{"compound": "Ti4MoRuB4", "space_group": "P4/m, tetragonal", "method": "r2SCAN meta-GGA", "formation enthalpy [eV atom⁻¹]": -0.84}
{"compound": "Li2O2", "space_group": "Pnnm, orthorhombic", "method": "r2SCAN, of the electrons alone, at long wavelengths", "refractive index n": 1.590, "birefringence": 0.141}
{"compound": "Hg2CdSbF6", "space_group": "P-31m", "method": "r2SCAN+rVV10", "calculated energy gap [eV]": 0.00}
{"compound": "CuCo2S4", "space_group": "Fd-3m, cubic", "method": "r2SCAN meta-GGA", "net spin moment [Bohr magnetons per atom]": 0.00}
{"compound": "zinc-blende ZnS", "system": "temperature: 300, bands: hse06, carriers: holes, doping: 19", "method": "perturbation theory (r2SCAN)", "ε_inf specified in the AMSET settings": 5.4}
{"compound": "Li4SrP2", "space_group": "R-3m, rhombohedral", "method": "r2SCAN+rVV10 with independent particles and r2SCAN+rVV10's gap", "ε∞ (IPA)": 7.14, "polarization-dependent absorption edge shift [eV]": 0.01}
{"compound": "zinc-blende MnSe", "experimental value": "MnSe (F-43m): band gap 3.4 eV (film); MnSe (cubic, Fm-3m): density 5.45 g/cm³ (298 K)", "method": "HSE06 hybrid DFT", "calculated smallest direct band-gap energy Eg,dir [eV]": 3.30, "mass per unit volume [g/cm^3]": 4.32}
{"compound": "LiPF6", "space_group": "R-3, rhombohedral", "method": "r2SCAN meta-GGA", "net spin moment [Bohr magnetons per atom]": 0.00}
{"compound": "LaZnAsTe", "space_group": "R3m, rhombohedral", "method": "r2SCAN, of the electrons alone, at long wavelengths", "birefringence": 0.295, "refractive index n": 3.482}
{"compound": "Tl2TiF6", "space_group": "P-3m1, trigonal", "method": "r2SCAN meta-GGA", "electronic part of the relative permittivity (εel)": 3.11, "lowest zone-centre optical mode frequency [cm-1]": 37, "maximum phonon frequency ω_max at Γ (with NAC) [cm-1]": 642, "mean wavenumber of the polar vibrational modes [cm-1]": 56}
{"compound": "LiCaFeAs2", "space_group": "P4/nmm, tetragonal", "method": "r2SCAN meta-GGA", "net spin moment [Bohr magnetons per atom]": 0.00}
{"compound": "WO3", "space_group": "Cm", "experimental value": "WO3 (P21/c): formation enthalpy -201.45 kcal/mol (298 K, yellow form)", "method": "r2SCAN+U", "formation enthalpy [eV atom⁻¹]": -2.19}